Calculations on monoclinic Fe$_{7}$Ni$_{3}$ [C2/m, No. 12] with r2SCAN yield a net moment of 2.10 μB per atom. In experiments on Fe0.7Ni0.3 (alloy), the saturation moment per atom is 2.272 μB (2 K, mean moment, mainly bcc with minor fcc before annealing).
With optB86b-vdW, we obtain for alpha-O [C2/m] (started as C2/m) a net moment of 1.00 μB per atom.
Calculations on cubic K$_{2}$NaUI$_{6}$ [Fm$\bar{3}$m, No. 225] with CAM-B3LYP yield a net moment of 0.30 μB per atom.
With HSE06, we obtain for rhombohedral LiLa$_{2}$FeO$_{6}$ [R$\bar{3}$, No. 148] (uniaxial [0001] strain of +0.75%) (remark: not the ground state) a net moment of 0.30 μB per atom.
Calculations on monoclinic Na$_{2}$ScTiSe$_{4}$ [P2/m, No. 10] with PBEsol+U+SOC yield a net moment of 0.13 μB per atom.
Calculations on trigonal CoPt$_{2}$In$_{3}$ [P$\bar{3}$m1, No. 164] with rVV10 yield a net moment of 0.23 μB per atom.
With LDA, we obtain for rhombohedral MnFe$_{3}$Pb$_{4}$ [R3, No. 146] a net moment of 1.27 μB per atom.
With AM05, we obtain for rhombohedral Co$_{3}$Ge$_{2}$S$_{2}$ [R$\bar{3}$m, No. 166] (under +4.5% shear between [0001] and [1$\bar{1}$00]) a net moment of 0.00 μB per atom.
Calculations on FeOBr [P2/c] with r2SCAN+rVV10 yield a net moment of 0.00 μB per atom.
Calculations on trigonal KNiGaF$_{6}$ [P312, No. 149] (parallel magnetic moments) with HSE06 yield a net moment of 0.22 μB per atom.
Calculations on orthorhombic Fe$_{14}$AlGe [Cmmm, No. 65] with PBEsol yield a net moment of 1.75 μB per atom.
Calculations on L10 iron platinum [P4/mmm, No. 123] (under +4.5% shear between [110] and [001]) with TM yield a net moment of 1.64 μB per atom. Measurements on unstrained FePt (P4/mmm) find a net moment of 1.7 μB/atom.
Calculations on trigonal CrVZrN$_{3}$ [P3m1, No. 156] with PBEsol+SOC yield a net moment of 0.37 μB per atom.
Calculations on trigonal ReV$_{2}$S$_{2}$Se$_{4}$ [P3m1, No. 156] with r2SCAN+rVV10 yield a net moment of 0.27 μB per atom.
With mBEEF, we obtain for Na3NiO2 [P42/mnm] (spins ferromagnetic) a net moment of 0.17 μB per atom.
With PBEsol, we obtain for orthorhombic Co$_{7}$Cu [Imm2, No. 44] a net moment of 1.38 μB per atom.